{"formula": "ScAlRh2", "sg": "Fm-3m", "case": "on the lattice of ScZrRh2", "xc": "SevenNet-l3i5 (machine-learned potential)", "lowest optical phonon at the zone centre (negative if imaginary) [cm⁻¹]": 96.90}
{"formula": "Ti3C2", "sg": "P-3m1", "xc": "r²SCAN", "resistivity times mean free path, ρλ (along c) [10⁻¹⁶ Ω m²]": 28.56}
{"formula": "Ni2AuAg", "sg": "Fm-3m", "xc": "LAK", "net moment [μB per atom]": 0.29}
{"formula": "NbPtZn", "sg": "P-6m2", "xc": "HSE", "calculated band gap [eV]": 0.00}
{"formula": "SrMg2PAs", "sg": "I4mm", "xc": "GGA-PBEsol", "bulk modulus [GPa]": 47}
{"formula": "W2VSi2C5", "sg": "P3m1", "xc": "HSE", "calculated band gap [eV]": 0.00}
{"formula": "In2Ga2PSb3", "sg": "Cm", "case": "at 4.5 GPa", "xc": "r²SCAN", "lowest optical phonon at the zone centre (negative if imaginary) [cm⁻¹]": 33.66}
{"formula": "Al2SnSe", "sg": "I-42d", "xc": "r2SCAN+D3(BJ)-ATM", "lowest optical phonon at the zone centre (negative if imaginary) [cm⁻¹]": 70.13, "mean electronic relative permittivity": 11.07, "long-wavelength refractive index (mean over directions)": 3.328}
{"formula": "PdSe2Br6", "sg": "P-1", "case": "at 4 GPa", "xc": "rVV10", "remark": "without LO-TO splitting", "top optical phonon [cm⁻¹]": 263}
{"formula": "MgHg3ZnTe5", "sg": "R3m", "case": "-1.2% uniaxial strain along [11-20]", "xc": "HSE", "calculated band gap [eV]": 0.50}
{"formula": "MgHg3O4", "sg": "Pmmm", "xc": "r²SCAN", "volume [Å³ per atom]": 13.6}
{"formula": "MgZr3N", "sg": "Pmmm", "xc": "HISS", "lowest optical phonon at the zone centre (negative if imaginary) [cm⁻¹]": 153.9}
{"formula": "L12 TiRh3", "case": "+3% uniaxial strain along [111]", "measured": "unstrained TiRh3 (Pm-3m): volume 13.96 Å³/atom (diffraction)", "xc": "GGA-PBEsol", "volume [Å³ per atom]": 14.0}
{"formula": "Ge2SiC", "sg": "Pmm2", "xc": "DFT-LDA", "density of states within about 0.2 eV of the Fermi level [states/eV per atom]": 0.225, "mean Fermi velocity [10⁵ m/s]": 9.020}
{"formula": "RhLi2Ga", "sg": "P4/mmm", "xc": "GGA-PBEsol", "density of states within about 0.2 eV of the Fermi level [states/eV per atom]": 0.372, "mean Fermi velocity [10⁵ m/s]": 5.728, "Drude plasma energy (mean over directions) [eV]": 5.448, "Drude plasma energy (in the basal plane) [eV]": 5.762, "Drude plasma energy (along c) [eV]": 4.758, "resistivity times mean free path, ρλ (mean over directions) [10⁻¹⁶ Ω m²]": 11.18}
{"formula": "BeAl2SiN4", "sg": "I-42m", "xc": "PET-OMAD-S (machine-learned potential)", "elastic constant C44 [GPa]": 185.5, "Poisson's ratio (Hill average)": 0.229, "longitudinal speed of sound in a polycrystal [km/s]": 10.90, "transverse speed of sound in a polycrystal [km/s]": 6.464, "elastic Debye temperature [K]": 1009}